According to HSE06+D3, Hf₄SnS₆Se₄ (P3m1, trigonal) (pressurized to 0.5 GPa) has an a-axis lattice constant of 3.666 angstrom, a unit-cell edge length c of 30.29 angstrom, a mass density of 6.315 g/cc, a ⟨dNN⟩ of 2.570 angstrom and a mean bond length between the Sn site and its 6 nearest neighbours of 2.609 angstrom.
According to vdW-DF2, Pb₂Sn₂AsSb₃ (C2, monoclinic) (keeping the Cd₂Sn₂AsSb₃ lattice) has a theoretical band gap of 0.00 eV.
At the HSE03 level, intermetallic Ru₇Co (Fm3̄m, cubic) (remark: doubtful) shows an elastic-constant Debye temperature TD of 598.4 K.
At the r2SCAN level, Pb₃Sn₃Se₄Te₂ (C2/m, monoclinic) shows an a-axis lattice constant of 13.94 angstrom, a length of lattice vector b of 6.224 angstrom, a unit-cell edge length c of 8.803 angstrom, a mass density of 7.109 g/cc, a ⟨dNN⟩ of 3.070 angstrom and a conventional-cell β of 108.7 °.
At the SevenNet-0 (machine-learned potential) level, MgMoN2 (R-3m) shows an E_f of -0.79 eV per atom.
At the r2SCAN level, intermetallic VRuCrPt (Pmmm, orthorhombic) shows a mass density of 12.44 g/cc, a ⟨dNN⟩ of 2.643 angstrom, an a-axis lattice constant of 3.666 angstrom, a length of lattice vector b of 3.808 angstrom, a unit-cell edge length c of 3.815 angstrom and a mean bond length between the Cr site and its 12 nearest neighbours of 2.661 angstrom.
According to PET-OMat-S (machine-learned potential), Hf2Fe7 (C2/m) (+2.25% shear strain between [100] and [010]) has a strain energy Es of 1.108 meV atom⁻¹ and a shearing stress (τ) of 1.196 GPa.
At the HSE06 level, intermetallic ScPtCuTl (F4̄3m, cubic) shows an E_f of -0.57 eV per atom.
According to r2SCAN, zirconium germanide (ZrGe₂) (P6₂22, hexagonal) (keeping the TiGe₂ lattice) has a ⟨dNN⟩ of 2.662 angstrom and a mean bond length between the Zr site and its 10 nearest neighbours of 2.775 angstrom.
At the rigid-ion Morse (force field) level, lithium chromium oxide (LiCrO₂) (C2/m, monoclinic) (under biaxial strain of +0.75% in the (001) plane) (remark: doubtful: it relaxed to a cell whose proportions differ from the given one's by over 8%) shows a mean atomic volume of 8.9 A^3/atom. As measured, unstrained LiCrO2 (R-3m) has a volume of 8.76 Å³/atom (diffraction).
According to r2SCAN, intermetallic ScNiGa (P6̄2m, hexagonal) has a density of electronic states g(E) within roughly 0.2 eV on either side of the Fermi level of 0.693 states/eV per atom.
According to PBEsol, silver tin bismuth arsenide (Ag₁₂Sn₂BiAs) (I4/mmm, tetragonal) has a mean atomic volume of 18.2 A^3/atom.
At the PBEsol level, hafnium titanium vanadium germanide (HfTiV₂Ge₂) (Cmmm, orthorhombic) shows a mean atomic volume of 15.4 A^3/atom.
According to PBEsol, Fe₂RhCo₂NiGa₂ (P4̄m2, tetragonal) has a second-order elastic constant C13 of 196.7 GPa, a second-order elastic constant C33 of 215.8 GPa, a second-order elastic constant C44 of 127.8 GPa, a maximum atom-resolved spin moment of 2.884 μ_B, a Poisson's ratio (Voigt–Reuss–Hill average) of 0.384 and a longitudinal acoustic velocity (polycrystalline average) of 5.366 km s⁻¹.
At the r2SCAN level, MgCd5ZnTe7 (R3m) (+1% uniaxial strain along [11-20]) shows an a-axis lattice constant of 4.577 angstrom, a unit-cell edge length c of 78.55 angstrom, a mass density of 5.363 g/cc, a ⟨dNN⟩ of 2.789 angstrom, a minimum first-shell distance around Te of 2.653 angstrom and a d_max from Te to its first coordination shell of 2.840 angstrom.
At the PBEsol level, intermetallic UCoGa₅ (P4/mmm, tetragonal) (ε_[001] = +1%, uniaxial) shows a mean atomic volume of 16.5 A^3/atom. In the lab, unstrained UCoGa5 (P4/mmm) shows a volume of 17.21 Å³/atom (diffraction).
According to PBEsol, monoclinic AlNbO₄ (ε_[010] = +0.75%, uniaxial) (remark: doubtful) has an electron effective mass of 1.28 m_0.
According to PBEsol+D3(BJ), SO2 (Aea2) (+1.6% uniaxial strain along [100]) has a theoretical direct band gap of 3.412 eV.
According to PBEsol+DMFT, Sc₂Mn₄SiGeC₂ (Amm2, orthorhombic) (shear strain of +4.5% between the [100] and [001] directions) has a largest persistent d-electron local moment in the paramagnet of 1.130 μ_B, a maximum short-time (τ = 0) d-shell moment of 2.210 μ_B and a quasiparticle mass enhancement 1/Z of 2.343.
According to r2SCAN, intermetallic La₃Ru₂Al₃ (C2/m, monoclinic) has an E_f of -0.48 eV per atom.
At the PBEsol level, intermetallic Nb₂Mo₂AgCu₃ (P4mm, tetragonal) shows a mean atomic volume of 14.9 A^3/atom.
At the r2SCAN level, Ag₃AsS₄ (Pmn2₁, orthorhombic) shows a mean atomic volume of 22.5 A^3/atom. Experiment gives Ag3AsS4 (Pmn21) a volume of 22.33 Å³/atom (diffraction).
At the HSE06+D3 level, C₆H₅AsO₃ (P2₁/m, monoclinic) (pressurized to 1 GPa) (remark: doubtful) shows a directionally averaged hole effective mass (harmonic mean) of 2.667 m_0.
At the r2SCAN level, Sr₃Fe₂O₄F₂ (I4/mmm, tetragonal) shows a mass density of 5.165 g/cc, a ⟨dNN⟩ of 2.209 angstrom, an a-axis lattice constant of 3.933 angstrom, a unit-cell edge length c of 19.81 angstrom and a mean bond length between the F site and its 14 nearest neighbours of 3.011 angstrom.